Within LDA, monoclinic Zn4MgO5 (Cm) (-2.4% biaxial strain in the (100) plane) is found to have a calculated bandgap energy of 1.17 eV. In the lab, Mg0.2Zn0.8O (wurtzite, P63mc) shows a band gap of 3.58 eV (film, 300 K, UV-Vis transmittance and reflectance).
rhombohedral Al2CTe (R3m) was studied in PBEsol, where its a equals 3.623 Å, its unit-cell edge length c equals 19.99 Å, its density ρ equals 4.242 g/cc, its average nearest-neighbor distance equals 2.142 Å, its minimum distance from Al to its nearest neighbors equals 1.934 Å and its d_max from Al to its first coordination shell equals 2.110 Å.